DFT results

GGA-PBEsol run on CaC2 (space group I4/mmm), -3.6% biaxial strain in the (110) plane (remark: without LO-TO splitting) finished: highest optical phonon frequency at Γ = 1902 cm^-1 [experiment: unstrained CaC2 (I4/mmm): highest zone-centre phonon = 1860 cm⁻¹ (powder)]